Q: What does PBE+D3(BJ) give for W3ReS4Se4 [P3m1]?
A: The volume is 18.4 Å³ per atom.

In the lab, Ru (P63/mmc) shows a volume of 13.55 Å³/atom (diffraction).
Q: What does r2SCAN give for face-centered cubic Ru?
A: The volume is 13.6 Å³ per atom.

Task: estimate the MACE-MPA-0 (machine-learned potential) result for rhombohedral Ga7N3As3Bi [R3m].
Answer: volume 19.7 Å³ per atom

Q: What does PBE give for orthorhombic TiSi2O6 [C222]?
A: The volume is 16.0 Å³ per atom.

In experiments on CuInO2 (R-3m) at ambient pressure, the volume is 13.60 Å³/atom (diffraction).
Q: What does PET-MAD-S 1.6 (machine-learned potential) give for CuInO2 [R3m] (at 1.5 GPa)?
A: The volume is 13.3 Å³ per atom.

Q: What does MACE-MPA-0 (machine-learned potential) give for orthorhombic Re-Co compound Re3Co5 [Pmm2]?
A: The volume is 12.5 Å³ per atom.

Task: estimate the CHGNet 0.3.0 (machine-learned potential) result for rhombohedral tin cadmium zinc oxide SnCdZn4O6 [R3].
Answer: volume 13.9 Å³ per atom

Q: What does PBEsol give for orthorhombic potassium yttrium hafnium oxide KYHf2O6 [Amm2]?
A: The volume is 13.6 Å³ per atom.

Task: estimate the PBE result for cubic barium tantalum oxide BaTaO3 [Pm-3m].
Answer: volume 14.0 Å³ per atom

Task: estimate the AM05 result for tetragonal RbSr3AsSe2 [P4/mmm].
Answer: volume 36.4 Å³ per atom

When AlSb (F-43m) is measured, the volume is 28.86 Å³/atom (diffraction).
Task: estimate the r2SCAN+D4 result for wurtzite AlSb [P63mc].
Answer: volume 29.2 Å³ per atom

When YF3 (Pnma) is measured, the volume is 11.95 Å³/atom (diffraction).
Q: What does r2SCAN give for cubic yttrium fluoride YF3 [Pm-3m]?
A: The volume is 20.6 Å³ per atom.

Q: What does PET-MAD-S 1.6 (machine-learned potential) give for Ta3VO10 [Amm2] (+2.25% biaxial strain in the (100) plane)?
A: The volume is 17.0 Å³ per atom.

Q: What does PBEsol give for Na4SSe [P4/mmm] (+2% biaxial strain in the (001) plane)?
A: The volume is 25.0 Å³ per atom.

Experimentally, unstrained Ag3Sn (Pmmn) has a volume of 18.49 Å³/atom (diffraction).
Task: estimate the PBEsol result for epsilon-Ag3Sn (ε_biax = +1.5% in the (010) plane).
Answer: volume 18.5 Å³ per atom

Task: estimate the PBEsol result for hexagonal yttrium ruthenium silicide YRu3Si2 [P6/mmm].
Answer: volume 15.7 Å³ per atom